- Mo2CrRuN4 (space group P3m1): PBEsol+DMFT max. long-lived d moment (PM state) 0.338 μB, maximum short-time (τ = 0) d-shell moment 1.941 μB, ratio of the quasiparticle effective mass to the band mass 1.281
- Cu3 K2 P2 Rb1 (space group R-3m): DFT (PBEsol) lowest q = 0 optical phonon frequency ν<sub>opt</sub> (minus sign if imaginary) 68.99 cm-1
- SrHfO3 (space group Cmcm), +1% uniaxial strain along [100]: WC calculated direct gap E<sub>g</sub>,dir 3.696 eV [experiment: SrHfO3 (Pnma): band gap 6.1 eV (film, spectroscopic ellipsometry)]
- FeNiLi2 (space group P4mm): DFT (PBEsol) DOS near E<sub>F</sub> (about ±0.2 eV) 0.883 states/eV per atom, average Fermi velocity 2.958 10⁵ m/s, spin polarization P close to the Fermi level -43.69 %, largest local magnetic moment (spin contribution) 2.396 μB, magnetocrystalline anisotropy energy (MAE, easy axis positive) 0.006 meV per atom, magnetocrystalline anisotropy constant K (K > 0 for an easy axis) 0.073 MJ/m³
- B2S3 (space group P3121): DFT (LDA) Debye temperature Θ<sub>D</sub> from the average sound velocity 433.8 K
- Co1 Ge2 Hf2 Ni1 Si2 (space group Pm), ordered, space group Pm, 75% unlike pairs: hybrid DFT (HSE06) DOS near E<sub>F</sub> (about ±0.4 eV) 0.303 states/eV per atom
- Mn1 Na2 Se4 Sn1 (space group I-4): DFT (PBEsol) conduction-band effective mass 0.55 m₀
- As1 Au5 V1 (space group P4/mmm): DFT (LDA) (remark: not the ground state) lowest q = 0 optical phonon frequency ν<sub>opt</sub> (minus sign if imaginary) 55.67 cm-1
- Bi1 N1 Te2 U2 (space group P-4m2): rVV10 average volume per atom 26 Å³ per atom
- Ca8Mg5Zn (space group Cmmm): DFT (PBEsol) average volume per atom 31 Å³ per atom
- Cs2Sc2Bi2S (space group I4/mmm): DFT (PBEsol) E<sub>form</sub> -1.0 eV atom⁻¹
- ordered Hf<sub>0.5</sub>Zr<sub>0.5</sub>SnS<sub>4</sub> (space group C2/m): GLLB-SC calculated band-gap energy 1.3 eV
- ordered AgCl<sub>0.5</sub>I<sub>0.25</sub>Br<sub>0.25</sub> (space group C2): evGW0@PBEsol calculated band-gap energy 2.1 eV
- Al2 N1 P1 (space group Pmma): MN12-SX calculated band-gap energy 1.3 eV
- tungsten(IV) sulfide, 2D slab, -0.5% in-plane biaxial strain: WC valence band maximum below the vacuum level 5.6 eV
- Ni2CuAl4 (space group R-3m): DFT (r2SCAN) average volume per atom 15 Å³ per atom
- Au1 P2 U1 (space group I4/mmm): PET-OMat-S (machine-learned potential) average volume per atom 18 Å³ per atom
- Co4 Pt3 (space group I4/mmm): EAM (force field) lowest q = 0 optical phonon frequency ν<sub>opt</sub> (minus sign if imaginary) 57.47 cm-1
- Ba2 H2 Se1 (space group I4/mmm): ωB97X calculated direct gap E<sub>g</sub>,dir 7.645 eV
- Lu2 N3 O1 Ta1 (space group Immm): BEEF-vdW average volume per atom 14 Å³ per atom
- Au1 F1 Pb1 Te1 (space group P4/nmm): DFT (r2SCAN) average volume per atom 22 Å³ per atom
- Co1 Nb2 Zn1 (space group P4/mmm): hybrid DFT (HSE06) lowest q = 0 optical phonon frequency ν<sub>opt</sub> (minus sign if imaginary) 130.9 cm-1
- Mo1 S1 Se3 Ta1 (space group P-3m1), under 8 GPa: HISS DOS near E<sub>F</sub> (about ±0.4 eV) 0.266 states/eV per atom
- Au1 Pt1 Sr2 Zn12 (space group I4/mmm): DFT (r2SCAN) K<sub>0</sub> 67 GPa
- Co1 Ru7 (space group Fm-3m): RPA@PBEsol (remark: doubtful: it includes the strain energy of another functional's geometry) E<sub>form</sub> 0.1 eV atom⁻¹
- Al4 Au3 Co1 (space group P-3m1), in the CoAu<sub>3</sub>Sn<sub>4</sub> lattice: DFT (LDA) DOS near E<sub>F</sub> (about ±0.2 eV) 0.587 states/eV per atom
- Pd3 Y2 Zn1 (space group P4/mmm): r2SCAN+SOC average volume per atom 19 Å³ per atom
- TaMoRh8 (space group Cmmm), +2% biaxial strain in the (001) plane: DFT (LDA) DOS near E<sub>F</sub> (about ±0.2 eV) 1.176 states/eV per atom
- Ag1 Cl6 Mn1 Sn1 Tl1 (space group R3): DFT (r2SCAN) E<sub>form</sub> -1.1 eV atom⁻¹
- stannic selenide (space group R-3m): HSEsol calculated direct gap E<sub>g</sub>,dir 1.164 eV [experiment: SnSe2 (CdI2 type, P-3m1): smallest direct gap 1.97 eV (single crystal, 77 K, allowed direct transitions, optical absorption edge)]
- Ni5AlAs (space group P4/mmm): v2-sregTM reflectivity R(λ = 589 nm) 65.25 %, index of refraction n for 589 nm light 2.330, extinction coefficient at 589 nm 3.966, index of refraction n for 193 nm light 1.582, extinction coefficient at 193 nm 1.987
- dilithium oxide (space group Pnma), +0.75% strain applied along the [001] axis: hybrid DFT (HSE06) maximum distance from O to its first-shell neighbors 2.052 Å, mean transverse normal strain -0.136 %